Computed values

When Mg₂GeSe₄ [I4̄2m, No. 121] is calculated with r2SCAN+rVV10, the mean atomic volume is 27.1 Å³ per atom. We ran r2SCAN on HfZrO4 [P21] and found that its modulus of elasticity in shear is 112 GPa and its Young's modulus is 287 GPa. We ran r2SCAN on Tb₂Au₂Zn₁₅ [R3̄m, No. 166] and found that its ΔEf is -0.33 eV/atom. When PbAl₂O₅ [Cmcm, No. 63] is calculated with r2SCAN, the mean atomic volume is 11.6 Å³ per atom. We ran a search for hops corrected in HSE06 (with a learned potential, which alone relaxed some or all structures) on AgNbO₃ [Cmcm, No. 63] (remark: here with no correction for the supercell's size) and found that its V_O diffusion barrier E_mig for transport in all three directions at the HSE06 level is 0.32 eV. We ran r2SCAN+rVV10 on BaBiO₂Cl [Cmcm, No. 63] and found that its theoretical electronic band gap is 3.70 eV. When it is measured, the band gap is 3.71 eV (powder, UV-vis diffuse reflectance). We ran r2SCAN+rVV10 on the (011) surface of CaPb23O24 [Amm2] and found that its surface formation energy is 0.47 J m⁻². We ran optB86b-vdW on SnGe7F32 [I-43m] and found that its mean atomic volume is 16.0 Å³ per atom. We ran r2SCAN on NbTe₄ [P4/mcc, No. 124] and found that its ΔEf is -0.36 eV/atom. When ZrW₁₅C₁₆ [Fmm2, No. 42] is calculated with r2SCAN, the modulus of elasticity in shear is 261 GPa and the Young's modulus is 638 GPa. We ran r2SCAN on MnP-type PdSn and found that its ΔEf is -0.51 eV/atom. When LuMgGaS₄ [Imma, No. 74] is calculated with r2SCAN, the modulus of elasticity in shear is 27 GPa and the Young's modulus is 72 GPa. When Ag₂MgGeTe₄ [I4̄, No. 82] is calculated with evGW0, the theoretical electronic band gap is 1.30 eV. When VMnFe4Si2 [R-3m] is calculated with r2SCAN, the theoretical density is 7.40 g/cm3, the energy relative to the most stable decomposition products is 41 meV atom⁻¹, the cohesive energy Ec is 4.76 eV/atom and the DOS(EF) is 0.33 per eV per atom. When Rb3Pt4Tl4 [I-43m] is calculated with PBEsol, the ΔEf is -0.14 eV/atom. When CuZnGaTe₃ [Cm, No. 8] is calculated with HSE06, the theoretical electronic band gap is 1.10 eV.